Simulation summary

Task: estimate the PBEsol result for FeZrRbAs₂ [No. 119].
Answer: elastic constant C13 15.59 GPa, elastic constant C33 40.23 GPa, elastic constant C44 16.12 GPa and maximum site-projected spin moment 2.727 μB

Task: estimate the vdW-DF-C09 result for ordered PbS₀.₈Se₀.₂(100) [No. 139] (film thickness 4.2 Å) (remark: doubtful: it includes the strain energy of another functional's geometry).
Answer: surface formation energy 0.46 J/m^2

Q: What does PW91 give for a sheet of PbBrCl?
A: The ionization potential is 7.17 eV.

Q: What does RPBE give for Al₄CuPt [No. 97]?
A: The D(E) averaged from about 0.4 eV below to about 0.4 eV above E_F is 0.373 states/eV per atom.

Experiment gives Bi2Te3 (R-3m) a bulk modulus of 37.4 GPa (at room temperature).
Task: estimate the PBE+D3(BJ) result for dibismuth tritelluride (Bi₂Te₃) [No. 166].
Answer: bulk modulus 38 GPa

Q: What does MACE-MPA-0 (machine-learned potential) give for ordered In₀.₂₅Ga₀.₇₅P₀.₂₅As₀.₅Sb₀.₂₅ [No. 25]?
A: The longitudinal acoustic velocity (polycrystalline average) is 4.363 km s⁻¹, the speed of sound (shear waves, polycrystal) is 2.380 km s⁻¹ and the Θ_D (elastic) is 267.4 K.

In experiments on NbSi2 (P6222), the work function is 4.18 eV (298 K).
Task: estimate the PBEsol result for C40 niobium disilicide(0001) [No. 180] (film thickness 8.8 Å).
Answer: workfunction 4.05 eV

Task: estimate the PBEsol result for ordered PbS₀.₅Se₀.₅(100) [No. 129] (film thickness 8.6 Å).
Answer: ionization potential 4.55 eV